Calculated properties

MnRuP$_{4}$ (P2/m) / PBEsol+DMFT / largest persistent d-electron local moment in the paramagnet 0.976 μ_B / max. d-shell μ$_{inst}$ 2.000 μ_B / mass enhancement factor 2.110
PbCdSn$_{2}$Te$_{4}$ (P2/m) / WC (remark: doubtful: it includes the strain energy of another functional's geometry) / ΔE$_{f}$ -0.28 eV atom⁻¹
Cd$_{3}$TiRh$_{4}$ (P4/mmm) / AM05 / volume 15.5 Å3/atom
AgAl$_{7}$ (Cmmm) / PET-MAD-S 1.6 (machine-learned potential) / wavenumber of the lowest-lying optical phonon at the Brillouin zone centre (negative if imaginary) 103.4 cm⁻¹
Ge$_{3}$SSe$_{5}$ (P3m1) / r²SCAN+rVV10 (remark: without LO-TO splitting) / highest phonon wavenumber at q = 0 (without LO–TO splitting) 357 cm⁻¹
27R-carborundum (R3m), uniaxially strained by -3% along [1-100] / MEAM (force field) (remark: without LO-TO splitting) / highest phonon wavenumber at q = 0 (without LO–TO splitting) 1207 cm⁻¹; vs expt.: unstrained SiC (3-layer polytype, F-43m): highest zone-centre phonon 795 cm⁻¹ (Raman)
Ba$_{2}$LaZrO$_{6}$ (C2/m), at a pressure of 4 GPa / PET-MAD-S 1.6 (machine-learned potential) / wavenumber of the lowest-lying optical phonon at the Brillouin zone centre (negative if imaginary) 71.06 cm⁻¹
Cd$_{5}$S$_{4}$Se (R3m) / SevenNet-l3i5 (machine-learned potential) / wavenumber of the lowest-lying optical phonon at the Brillouin zone centre (negative if imaginary) 26.86 cm⁻¹
PtPdAgIn (Pmmm) / r2SCAN / lattice parameter along the a axis 3.815 Å / lattice constant b 4.145 Å / lattice constant c 4.206 Å / density ρ 13.09 g/cm3 / mean nearest-neighbour (NN) spacing 2.817 Å
Ga$_{2}$AlP$_{2}$As (Imm2) / PBEsol (remark: doubtful) / average electron effective mass 0.35 mₑ
Pt$_{8}$NiPd (P4/m), ε$_{biax}$ = -1.6% in the (001) plane / r2SCAN (remark: doubtful: the cells may be in different spin or electronic states, so their differences needn't come from the stated change) / magnetization M 0.25 Bohr magnetons per atom
ZnIn$_{4}$As$_{4}$S (R3m) / rev-vdW-DF2 / volume 27.9 Å3/atom
SiZrCN (R3m) / r2SCAN / density ρ 5.888 g/cm3 / mean nearest-neighbour (NN) spacing 2.091 Å / lattice parameter along the a axis 3.020 Å / lattice constant c 15.57 Å / ⟨d$_{NN}$⟩ (Si site, 6-fold coordination) 2.047 Å
ZrNbWAl$_{9}$ (Fmm2) / r2SCAN / density of electronic states g(E) within roughly 0.4 eV on either side of the Fermi level 0.181 states/eV per atom
GaAlB$_{3}$N$_{5}$ (R3m) / TASK / hole effective mass m$_{h}$* harmonically averaged over directions 0.966 mₑ
MgZnGeSeS$_{3}$ (P1) / WC / average electron effective mass 0.23 mₑ